r2SCAN predicts that PbBa2(110) surface [No. 225] has a surface energy of 0.4 J m-2. r2SCAN+rVV10, from the Fermi surface gives In4Os2Sc5 [No. 55] an average plasma frequency of 3.26 eV. HSE06+D3 predicts that ordered Sb2Te1.5Se1.5 [No. 160] has a theoretical lowest direct bandgap of 0.24 eV, a density of 6.60 g/cc and an energy relative to competing phases of 2 meV per atom. r2SCAN gives Ba2Re6S11 [R-3c] a cell volume per atom of 21 Å³ per atom. Experimentally, it has a volume of 20.44 Å³/atom (diffraction). r2SCAN predicts that BeCo2O4 [P63mc] has a density of 5.61 g/cc, an energy relative to competing phases of 13 meV per atom and a cohesive energy of 5.31 eV/atom. r2SCAN predicts that Li4Zn2GaAl [P-4m2] has a formation energy of -0.3 eV/atom. r2SCAN predicts that BeLi22Cl24 [No. 111] has a net magnetization of 0.0 μB/atom. HSE06 predicts that V2AgKTe2O12 [No. 9] (temperature: 300) has a component of the lattice thermal conductivity tensor along c at 300 K (DFT-HSE06, BTE) of 1.27 W/m·K. r2SCAN predicts that SnHg2SiP4 [No. 82] has a r2SCAN-calculated ε_inf of 13.20. r2SCAN gives Ga2ZnGeN4(103) surface [No. 121] a surface energy of 2.4 J m-2. anisotropic Eliashberg theory in r2SCAN gives FeScSi3 [No. 107] (spin-orbit: if heavy) an anisotropic Migdal–Eliashberg critical temperature Tc (r²SCAN, SOC-corrected where applicable) of 1.9 K. r2SCAN gives Al2BiYS6 [No. 31] a density of 4.42 g/cc and a cohesive energy of 4.40 eV/atom. r2SCAN+U gives sodium cuprate(III) [No. 62] a net magnetization of 0.0 μB/atom. r2SCAN+U predicts that kutnohorite CaMnC2O6 has a net magnetization of 0.0 μB/atom. HSE06 gives Sn2ZnO5 [No. 63] a theoretical lowest direct bandgap of 3.04 eV, a density of 6.10 g/cc and an energy relative to competing phases of 72 meV per atom. r2SCAN predicts that In3Mg2LiNa2 [No. 115] has an energy relative to competing phases of 60 meV per atom and a D(EF) of 0.18 per eV per atom. r2SCAN+rVV10 predicts that beryllium chloride(110) surface [No. 64] has a valence band maximum below the vacuum level of 4.0 eV. r2SCAN predicts that Al12Mg12Ca5 [No. 217] has a cell volume per atom of 21 Å³ per atom. a model fitted to full electron-phonon transport (PBEsol, on bands fitted to HSE06's) gives bct-boron nitride (carriers: holes) an optimised power factor S²σ for hole doping (directional mean, model calibrated on full matrix elements) of 110 μW/(cm K²). r2SCAN gives Ni3P2(101) surface [No. 12] (spin polarization neglected) a surface energy of 0.8 J m-2. HSE06 gives Zn2MgN2 [No. 12] a theoretical E_gap of 0.9 eV. vdW-DF-cx predicts that Hf2SeS2 [P3m1] has a net magnetization of 0.0 μB/atom. r2SCAN+D4 predicts that anorpiment (diarsenic trisulfide) has a theoretical E_gap of 2.1 eV. Measurements on As2S3 (amorphous, glass) find an optical gap of 2.39 eV (approximate). r2SCAN0, of the electrons alone, at long wavelengths gives Hg6Ca5O11 [No. 63] a refractive index of 1.736 and a birefringence δ of 0.112. G0W0 from r2SCAN predicts that SnTe2O6 [No. 14] (gap: G0W0) has a theoretical Eg^dir (G0W0, no excitonic effects) of 5.75 eV. r2SCAN+rVV10 gives Ta2SnIn2O6 [No. 12] a rigidity modulus of 33 GPa and a Young's modulus of 89 GPa. AMSET without the carriers' screening of phonons (r2SCAN's bands fitted to HSE06's, with spin-orbit coupling) predicts that ZnCdSbAs [No. 29] has a polar optical phonon (POP) fraction of intrinsic hole scattering at 600 K of 97 %, a p-type power factor anisotropy at 600 K (AMSET, best-axis peak over worst-axis value at the same doping) of 3.2, a maximum p-type power factor along the best axis at 600 K from AMSET of 42.2 μW/(cm K²), a hole conductivity σp from AMSET (10¹⁹ holes/cm³, 600 K) of 163 S/cm and an AMSET carrier mobility at a p-type doping level of 10¹⁹ cm⁻³ and T = 600 K of 102 cm²/Vs. rev-vdW-DF2 gives SnPdS [No. 29] a cell volume per atom of 20 Å³ per atom. HSE06+D3 predicts that Al2ZnSe3 [No. 156] has a theoretical E_gap of 1.9 eV. PBEsol predicts that Ir2Sb3(0001) surface [No. 194] has a work function of 4.5 eV. r2SCAN gives Zr2ScB4C [No. 166] a rigidity modulus of 204 GPa and a Young's modulus of 466 GPa. r2SCAN predicts that Sc2PS [R-3m] (spin-orbit: if heavy) has a r2SCAN electron-phonon resistivity at 300 K in the lowest-resistivity direction, including any SOC correction of 14.05 micro-ohm cm, a ratio of worst-direction to best-direction resistivity in r2SCAN, after any SOC correction of 1.19, a Ziman resistivity ρe-ph at T = 77 K (r²SCAN plus SOC correction, if any) of 1.33 micro-ohm cm, a temperature coefficient of the phonon-limited resistivity at 300 K (r2SCAN, with any spin-orbit correction) of 0.398 % per K, a Drude momentum relaxation time of electrons at 300 K in r2SCAN, with any spin-orbit coupling correction included of 12.9 fs and an unscreened plasma frequency (r2SCAN, spin-orbit corrected where applicable) of 5.06 eV.